r²SCAN gives ZrOs (Pm-3m) a room-temperature resistivity of 4.2 μΩ-cm. GGA-PBEsol gives hexagonal SiSn (#187) ((0001) in-plane biaxial strain of -0.8%) a bulk modulus B<sub>0</sub> of 65 GPa. PET-OMAD-S (machine-learned potential) gives C14 ZrOs<sub>2</sub> a bulk modulus B<sub>0</sub> of 263 GPa. GGA-PBEsol predicts that CaCN2 (R-3m) (-0.8% biaxial strain in the (0001) plane) has a bulk modulus B<sub>0</sub> of 78 GPa. PET-MAD-S 1.6 (machine-learned potential) gives tetragonal TiRuAgGa (#119) (at the lattice parameters of TiRuAgAl) a VRH shear modulus G of 42.50 GPa, a Hill Young's modulus E<sub>H</sub> of 117.2 GPa, an elastic tensor component C<sub>11</sub> of 202.0 GPa, an elastic tensor component C<sub>12</sub> of 179.5 GPa, an elastic tensor component C<sub>13</sub> of 119.8 GPa and an elastic tensor component C<sub>33</sub> of 210.2 GPa. LDA gives tetragonal HfNbC<sub>2</sub> (#141) a V/N of 11.3 A^3/atom. HSE predicts that rock-salt CaS (Fm-3m) (+1.6% biaxial strain in the (111) plane) has a computed energy band gap of 3.31 eV. As measured, unstrained CaS (Fm-3m) has a band gap of 4.41 eV. r²SCAN predicts that O3-NaCoO<sub>2</sub> (#166) (biaxially strained by +1% in the (0001) plane, cell otherwise fixed) (remark: doubtful) has a directional harmonic mean hole mass ⟨1/m<sub>h</sub>*⟩⁻¹ of 4.188 mₑ. GGA-PBEsol predicts that PbSnTe2 (R-3m) (remark: without LO-TO splitting) has a top zone-centre optical mode of 110 1/cm. In experiments on Pb0.5Sn0.5Te (alloy, cubic rocksalt, Fm-3m), the highest zone-centre phonon is 29.04 cm⁻¹ (5 K, inelastic neutron scattering). r²SCAN predicts that hexagonal BaScGeH (#187) has a ΔH<sub>f</sub> of -0.67 eV/atom. MS2 gives cubic HfPt<sub>2</sub>Sn (#225) (at the lattice parameters of HfNi<sub>2</sub>Sn) a DOS within ~0.2 eV of E<sub>F</sub> of 0.441 states/eV per atom and an avg. Fermi velocity v<sub>F</sub> of 6.564 10⁵ m/s. GGA-PBEsol predicts that TaNbC2 (P-6m2) has a bulk modulus B<sub>0</sub> of 298 GPa. GGA-PBEsol gives trigonal HfSiC<sub>2</sub> (#156) (uniaxial strain ∥ [1-100]: -2.4%, transverse dimensions constant) an E<sub>strain</sub> of 7.279 meV atom⁻¹ and a uniaxial stress (tension positive) of -7.158 GPa. r²SCAN predicts that tetragonal WVC<sub>2</sub> (#115) has a DOS within ~0.2 eV of E<sub>F</sub> of 0.591 states/eV per atom, an avg. Fermi velocity v<sub>F</sub> of 3.821 10⁵ m/s, a Drude plasma energy ħω_p averaged over directions of 4.871 eV, an unscreened plasma energy in the basal plane of 4.872 eV, an unscreened plasma frequency along c of 4.869 eV and a ρ<sub>0λ</sub> averaged over transport directions of 9.423 10⁻¹⁶ Ω m². r²SCAN predicts that tetragonal IrSe<sub>2</sub> (#136) has a ΔH<sub>f</sub> of -0.11 eV/atom. GGA-PBE gives trigonal CaZn<sub>2</sub>Sb<sub>2</sub> (#164) (at 1 gigapascals) a DOS within ~0.2 eV of E<sub>F</sub> of 0.037 states/eV per atom. GW (G₀W₀@PBE) gives 2H-SnS<sub>2</sub> (#164) (uniaxial strain ∥ [1-100]: -2.25%, transverse dimensions constant) (remark: doubtful: the step to a band edge, which was taken from another method's bands, may not hold here) a computed energy band gap of 1.87 eV. Experiment gives SnS2 (P-3m1) a band gap of 2.1 eV (n-type). HSE06@PBE gives rhombohedral B<sub>6</sub>P (#166) a computed minimum direct band gap of 3.472 eV. r²SCAN gives delta-HfN ([110] axis strained uniaxially by +1.6%) a V/N of 11.7 A^3/atom. Experimentally, unstrained HfN (Fm-3m) has a volume of 11.53 Å³/atom (diffraction). HSE06@PBE predicts that rhombohedral GaBAsSb (#160) ((0001) in-plane biaxial strain of +2.4%) has a computed energy band gap of 1.13 eV. PET-OMAD-S (machine-learned potential) gives zinc-blende GaP ((001) in-plane biaxial strain of -1.2%) an E<sub>strain</sub> of 2.315 meV atom⁻¹ and a mean in-plane stress σ<sub>∥</sub> (positive = tensile) of -1.529 GPa. GGA-PBEsol predicts that body-centered tetragonal In ([100] axis strained uniaxially by +2.4%) has a crystal density of 7.435 g/cm³. In experiments on unstrained In (face-centred tetragonal, I4/mmm), the density is 7.3 g/cm³ (293 K). r²SCAN predicts that Pd2CuSb (P3m1) has a V/N of 17.0 A^3/atom. HSE06@PBE gives orthorhombic TlI a computed energy band gap of 2.63 eV. Experiment gives it a band gap of 2.79 eV. GGA-PBEsol gives body-centered cubic Rb (at 6 gigapascals) a room-temperature resistivity of 9.0 μΩ-cm. Measurements on Rb (bcc, Im-3m) at ambient pressure find a resistivity of 12.84 μΩ cm (293 K). AM05 predicts that cubic TaMo (#221) (at the lattice parameters of WMo) (remark: doubtful) has an avg. Fermi velocity v<sub>F</sub> of 8.933 10⁵ m/s. WC predicts that ZnSe (Fm-3m) (remark: doubtful) has a DOS within ~0.2 eV of E<sub>F</sub> of 0.292 states/eV per atom. optB88-vdW predicts that ThCr2Si2-type LaIr<sub>2</sub>Si<sub>2</sub> has a V/N of 17.9 A^3/atom. Measurements on it find a volume of 17.18 Å³/atom (diffraction). GGA-PBEsol predicts that tetragonal SrCd<sub>4</sub> (#139) has a V/N of 25.8 A^3/atom. PET-OMAD-S (machine-learned potential) gives AlBP2 (P-4m2) (-2% uniaxial strain along [100]) an E<sub>strain</sub> of 3.589 meV atom⁻¹ and a uniaxial stress (tension positive) of -3.656 GPa. vdW-DF-cx gives MoSi2-type Ti2Pd (I4/mmm) (-1.5% biaxial strain in the (001) plane) a DOS within ~0.2 eV of E<sub>F</sub> of 0.661 states/eV per atom and an avg. Fermi velocity v<sub>F</sub> of 3.971 10⁵ m/s. r²SCAN predicts that zinc-blende CdS (#216) has a ΔH<sub>f</sub> of -0.79 eV/atom. Experimentally, CdS (F-43m) has a formation enthalpy of -147.6 kJ/mol, or -0.7651 eV/atom (powder, 298 K, oxide melt drop solution calorimetry).